Computed values

| Formula | Space group | Case | experiment | Functional | Computed band gap [eV] |
|---|---|---|---|---|---|
| tantalum vanadium silicide (Ta2V3Si) | P6_3/mmc, No. 194 | (10-10) slab, 4.2 Å thin film | - | PBEsol | 0.00 |
| Mo3WO12 | P1 | - | - | B3LYP | 3.16 |
| Si5C | I-4m2 | (100) surface, 5.4 Å film, hydrogen-capped | - | r2SCAN+rVV10 | 0.48 |
| As2Si3O9 | P63/m | sheet, 1 layer | - | HSE06 | 6.79 |
| potassium sodium chloride (K4NaCl5) | R-3m, No. 166 | (11-20) slab, 6.6 Å thin film | - | WC | 4.51 |
| L12 Cu3Au | - | (111) slab, 8.6 Å thin film | bulk Cu3Au (Pm-3m): band gap = 0 eV (a metal, no gap) | WC | 0.00 |
| rock-salt YN | Fm-3m | (001) surface, 12.1 Å film | bulk YN (Fm-3m): band gap = 1.5 eV | HSE06@PBE | 1.30 |
| InGaS3 | R32 | - | InGaS3 (P61): band gap = 2.73 eV (imaging spectroscopic ellipsometry) | HSE06@PBE | 0.98 |
| scheelite-type ThGeO4 | - | - | - | HSE06 | 6.12 |
| CdZn3S2Se2 | Cmm2, No. 35 | - | - | HSE06@PBE | 2.34 |
| Be4SeS3 | P-43m, No. 215 | - | - | HSE06@PBE | 3.59 |
| Hg2SeTe | Pmc2_1, No. 26 | (110) slab, 3.9 Å thin film | - | PBE+D3(BJ) | 0.98 |
| Cu4I3Br | P-43m, No. 215 | - | - | LDA | 0.60 |
| zinc blende BN | - | - | band gap = 6.4 eV (zincblende, 300 K, indirect) | GW (G0W0@PBE) | 5.96 |
| Co | Fm-3m, No. 225 | (110) slab, 7.4 Å thin film | bulk Co (A1, Fm-3m): band gap = 0 eV (metallic, no gap) | PBEsol | 0.00 |
| molybdenum tungsten sulfide (MoW3S8) | - | free-standing 2D crystal | - | LAK | 2.04 |